Crystal & Symmetry & System & Theory & Remark & Result & experiment \\
\hline
HfO2 & - & (100) surface slab, with a thickness of about 9 Å & HSE06@PBE & - & IP 6.24 eV & - \\
MoS6W2 & Cm & atomically thin sheet, number of layers: 1 & PBE+D3(BJ) & - & cleavage energy Ecl 0.54 J/m2 & - \\
BiAs & C2/m & (100) surface, 7.2 Å film & DFT-PBE & - & electronic DOS in a window of about ±0.2 eV centered on the Fermi energy 0.229 states/eV per atom & - \\
HfN3Ti2 & I4/mmm & neutral N vacancy (next to 1 Hf and 5 Ti), 30 atoms per supercell, pure elements as reference & PET-OMat-S (machine-learned potential) & - & E_f 3.09 eV & - \\
zinc-blende CSn & F-43m & (110)-oriented surface, H-terminated 10.7 Å slab & MACE-MPA-0 (machine-learned potential) & - & surface energy referenced to the bulk and molecular H2 -0.633 J/m2 & - \\
TaW & Cmmm & (010)-oriented surface, 11.4 Å thick film & DFT-PBEsol & - & mean distance to the closest neighbouring atom 2.734 Å; slab thickness between the outermost nuclei 9.184 Å; shortest interatomic distance 2.684 Å & - \\
NbNiO4 & P2/c & (001)-oriented surface, 9.9 Å thick film & DFT-HSE06 & - & magnetic moment per atom 0.17 μB per atom & - \\
CoCu2 & Fm-3m & - & MACE-MPA-0 (machine-learned potential) & - & bulk modulus K 88 GPa & - \\
LiAlO2 & P41212 & (001) surface, 9.4 Å film & DFT-PBE & - & IP 6.30 eV & - \\
Zn4S3Se & P3m1 & (11-20) surface, 7.7 Å film & DFT-PBEsol & - & EA 3.57 eV & - \\
kyanite (Al2O5Si) & P-1 & neutral O vacancy (site 9 of 10), 32 atoms per supercell & HSE06@PBE & - & calculated widest band gap in the vicinity of the Fermi level 5.446 eV; calculated electronic gap between occupied and empty levels 5.446 eV & undoped Al2O5Si (kyanite, P-1): band gap = 9.4 eV (300 K, normal-incidence specular reflectance) \\
hcp Sr & - & (10-10)-oriented surface, 14.5 Å thick film & r²SCAN+D4 & - & electronic DOS in a window of about ±0.2 eV centered on the Fermi energy 1.376 states/eV per atom & - \\
W4SeS7 & - & neutral S vacancy (site 3 of 3) in a sheet, 36-atom cell & DFT-r2SCAN & doubtful & EA 4.48 eV & - \\
AsPRu & Pmn21 & (100)-oriented surface, 7.3 Å thick film & DFT-r2SCAN & - & WF 4.58 eV & - \\
LaYO2I2 & Imma & sheet, 1 layer & PBE+D3(BJ) & - & ΔEf -2.91 eV per atom & - \\
wurtzite CSi & - & substitutional Cl on the C site, 1 of 18 replaced & DFT-r2SCAN & - & substitution energy 7.50 eV & - \\
ScSi2V & Pmn21 & neutral Si vacancy (next to 4 Sc, 2 Si and 3 V), 32 atoms per supercell, pure elements as reference & DFT-PBE & - & E_f 2.40 eV & - \\
RuPdSi4 & R-3m & - & DFT (LDA) & - & electronic DOS in a window of about ±0.4 eV centered on the Fermi energy 0.365 states/eV per atom & - \\
InGaZnO4 & R3m & Hg substituting for Ga, 1 in 4 & DFT-PBEsol & - & a 3.373 Å; c lattice constant 25.73 Å; mean dopant-site bond length (CN = 5) 2.140 Å; lattice volume change on a per-atom basis 3.434 % & - \\
As2Se3 & - & sheet & RPBE+D3 & doubtful: it includes the strain energy of another functional's geometry & ΔEf 0.00 eV per atom & - \\
CdHgSSe & P3m1 & neutral Hg vacancy, 36-atom cell, from the pure elements & DFT (LDA) & - & E_f 1.99 eV & - \\
MgHg2Te3 & I-4m2 & (100) surface, 4.6 Å film & HSE06@PBE & - & calculated energy gap 2.17 eV & - \\
rutile GeO2 & P42/mnm & (110) surface, 12.5 Å film & DFT-r2SCAN & - & surface energy γ 1.15 J/m2 & - \\
Nb3Sb & Pm-3n & - & DFT-r2SCAN & - & cell volume per atom 18.4 Å³ per atom & volume = 18.24 Å³/atom (diffraction) \\
AlInMgS4 & Imma & - & DFT-r2SCAN & - & hole conductivity effective mass (directional harmonic mean) 0.848 m0 & - \\
Ba3LaAs2 & Immm & (100) surface, 9.3 Å film & PET-OMAD-S (machine-learned potential) & - & surface energy γ 0.29 J/m2 & - \\
SbSe3 & P4/mmm & - & PET-OMAD-S (machine-learned potential) & - & ΔEf 0.09 eV per atom & - \\
WN & P63mc & (10-10) surface, 10.0 Å film & WC & doubtful: it includes the strain energy of another functional's geometry & surface energy γ 1.42 J/m2 & - \\
CrMn2O6 & Cmce & atomically thin sheet, number of layers: 1 & LDA+U & - & magnetic moment per atom 0.89 μB per atom & - \\
FeNiO6Sr2 & P4/mmm & - & DFT-PBE & - & maximum local spin moment 2.631 μ_B & - \\
V3Co & Pm-3n & - & DFT-PBEsol & - & a 4.586 Å & a = 4.675 Å (cubic) \\
InAlSb2 & Cm & neutral In vacancy (site 2 of 3), 36-atom cell & DFT-PBEsol & - & average outward displacement of the defect's nearest neighbors -0.389 Å; maximum atomic displacement in the host lattice 0.502 Å & - \\